Compound & Symmetry & Method & Bulk elastic modulus [GPa] & experiment \\
\hline
Al2PtIrMg4 & P-6m2 & r2SCAN & 99 & - \\
SrBa2Li4As4 & Immm & r2SCAN & 42 & - \\
Ag2HgSiTe3Se & Cm & r2SCAN+rVV10 & 38 & - \\
In3Pt2Ca2 & C2/m & r2SCAN & 77 & - \\
FeV3Ti2 & R-3m & r2SCAN & 170 & - \\
Ca4AgAl3 & Pmm2 & r2SCAN & 35 & - \\
ZnIr2La2 & Immm & r2SCAN & 108 & - \\
CuPdRh & P4/nmm & r2SCAN & 201 & - \\
CuPd6Mg & P4/mmm & r2SCAN & 160 & - \\
CaRh3SnSi & P-6m2 & r2SCAN & 139 & - \\
Co3FeZr2 & P6_3/mmc & r2SCAN & 152 & - \\
Rb3BAs2 & C2/c & r2SCAN+rVV10 & 18 & - \\
La3Ag4In2 & C2/m & r2SCAN & 59 & - \\
Ba4As2O & I4mm & r2SCAN+rVV10 & 42 & - \\
LaMnSiN & P4/nmm & r2SCAN & 106 & - \\
IrBaNaH6 & F-43m & r2SCAN & 36 & - \\
lanthanum phosphate (LaPO4) & Cmcm & r2SCAN & 105 & LaPO4 (P21/c): bulk modulus = 117 GPa (polycrystal) \\
Al15Cu2Pt3La5 & I4mm & r2SCAN & 92 & - \\
Zr4Zn2O & C2/m & r2SCAN & 131 & - \\
Sn3Ir2NiScLa2 & Amm2 & r2SCAN & 104 & - \\
CuZn2Al & Pmmn & r2SCAN & 107 & - \\
ZnPt2Pd & Cmmm & r2SCAN & 216 & - \\
H3O5LiS & Pna2_1 & r2SCAN & 35 & - \\
AlTi2HfC & P4/mmm & r2SCAN & 159 & - \\